When Re2Mo2S5TeSe2 in Pm ([100] axis strained uniaxially by +1%) is calculated with rVV10, the calculated E_gap is 0.00 eV. We ran r²SCAN-L on Cu2Pt3Mo in P4/mmm and found that its density of states within about 0.2 eV of the Fermi energy is 0.616 states/eV per atom. We ran WC on cubic CaSiO3 perovskite in Pm-3m (-1.5% (001) biaxial strain) and found that its calculated E_gap is 3.86 eV. We ran PET-OMat-S (machine-learned potential) on HfCuSn in P63/mmc and found that its Voigt–Reuss–Hill shear modulus is 52.45 GPa, its Hill-averaged Young's modulus is 135.7 GPa, its single-crystal elastic constant C11 is 179.9 GPa, its single-crystal elastic constant C12 is 84.24 GPa, its single-crystal elastic constant C13 is 78.21 GPa and its single-crystal elastic constant C33 is 150.1 GPa. We ran r²SCAN on Ba2PdHg3Ga4 in P-4m2 and found that its formation energy is -0.47 eV atom⁻¹. When Sn2RbCsO3 in R-3m is calculated with GGA-PBEsol (remark: doubtful), the mean electronic dielectric constant ε∞ is 5.131 and the isotropically averaged refractive index n(λ → ∞) is 2.265. We ran GGA-PBEsol on K2ZrF6 in P-62m (remark: doubtful) and found that its electron effective mass m* is 2.63 mₑ. We ran GGA-PBEsol on SrCa5Te6 in C2/m and found that its formation energy is -1.66 eV atom⁻¹. We ran vdW-DF2 on Ni2CoTa in Amm2 and found that its density of states within about 0.2 eV of the Fermi energy is 0.418 states/eV per atom. When Zn2RaP2 in P-3m1 is calculated with TM, the cell volume per atom is 22.3 A^3/atom. We ran DFT-LDA on Ag7Cu in Fm-3m and found that its νH is 0.353, its longitudinal acoustic velocity (polycrystalline average) is 4.348 km s⁻¹, its polycrystalline transverse sound velocity is 2.071 km s⁻¹ and its Debye characteristic temperature from elastic data is 277.9 K. Measurements on Cu2GeTe3 (Imm2) find a = 4.212 Å (X-ray powder diffraction, on the paper's own axes). Measurements on unstrained Cu2GeTe3 (phase not stated) find a density of 5.92 g/cm³. We ran r²SCAN on Cu2GeTe3 in Imm2 ([001] axis strained uniaxially by -0.5%) and found that its lattice parameter a is 4.298 angstrom, its length of lattice vector b is 12.66 angstrom, its lattice constant c is 5.902 angstrom, its theoretical density is 6.022 g/cm3, its mean nearest-neighbour (NN) spacing is 2.565 angstrom and its distance from germanium to the closest atom in its first coordination shell is 2.615 angstrom.